DFT results

We ran rVV10 on a 2D form of alpha-SnS (N = 3 layers) and found that its calculated band gap E$_g$ is 1.13 eV. Experiment gives SnS (orthorhombic monolayer, Pnma) an optical gap of 1.4 eV (monolayer, UV-visible absorption).
We ran GGA-PBEsol on In$_2$HfSiO$_7$ (space group Cm) (remark: doubtful) and found that its directionally averaged hole effective mass (harmonic mean) is 2.713 m_e.
We ran r2SCAN meta-GGA on a (010)-oriented surface of ordered In$_{0.25}$Ga$_{0.25}$Al$_{0.5}$Sb (space group Cm) (6.6 Å film) and found that its γ$_{surf}$ is 0.59 J m⁻².
We ran GGA-PBEsol on a neutral Nb-site vacancy ($\mathrm{V_{Nb}}$) in sulvanite-type Cu$_3$NbS$_4$ (cell size N$_{atoms}$ = 32) and found that its total spin moment m$_s$ of the cell is 0.998 μ_B and its maximum atom-resolved spin moment is 0.104 μ_B.